First-principles data

When a 2D slab of BiSb3Se4Te2 (Pm) (2 layers) is calculated with HSE06, the computed smallest direct gap is 0.848 eV.
We ran LDA on Ge5SiP6 (Cm) (remark: doubtful: the gap is so narrow that the bands may be inverted) and found that its electron effective mass is 0.27 m_e.
We ran r²SCAN on a neutral Ir monovacancy (V_Ir) in iridium dioxide (IrO2) (P42/mnm) (24-atom cell) and found that its mean outward shift of the defect site's first shell of neighbours is 0.100 Å and its largest shift of a host atom is 0.140 Å.
We ran PBEsol on a neutral Si vacancy in willemite-II Si3N4 (I-43d) (28-atom cell) and found that its net spin moment of the cell is 4 μB and its largest spin moment on one atom is 0.412 μB.
We ran PET-OMat-S+D3(BJ) (machine-learned potential) on a 2D slab of copper indium selenophosphate (CuInP2Se6) (P-31c) (1 layer) and found that its formation energy is -0.1 eV/atom.
We ran PBEsol on In5PAs3Sb (R3m) and found that its volume is 29 Å³/atom.
When the (0001) surface of hcp Cd (P63/mmc) (13.2 Å film) is calculated with PBE, the mean distance to the nearest neighbour is 3.020 Å, the distance between the film's outermost nuclei is 11.21 Å and the shortest distance between two atoms is 3.020 Å.
When tetragonal rutile vanadium dioxide is calculated with LDA, the volume is 9 Å³/atom. In experiments on VO2 (P42/mnm), the volume is 9.77 Å³/atom (diffraction).
We ran r2SCAN+rVV10 on a sheet of rucklidgeite (PbBi2Te4) (R-3m) (1 layer) and found that its computed band gap is 1.3 eV. Experiment gives PbBi2Te4 (R-3m) a band gap of 0.23 eV (an indirect gap, at 17 K, by angle-resolved photoemission, on a single crystal).
When a 2D slab of WSSe (P-3m1) (1 layer) is calculated with LDA, the cleavage energy is 0.2 J/m2.
We ran r2SCAN+rVV10 on a neutral Cs monovacancy (V_Cs) in cesium chloride (CsCl) (Cmmm) (under -3% of biaxial strain in the (110) plane, 32-atom cell, Cl-rich) (remark: doubtful: it includes the strain energy of another functional's geometry) and found that its formation energy is 0.9 eV.
When a 2D slab of BiSb5Se3Te6 (Cm) (2 layers) is calculated with LDA, the electron affinity is 4.8 eV.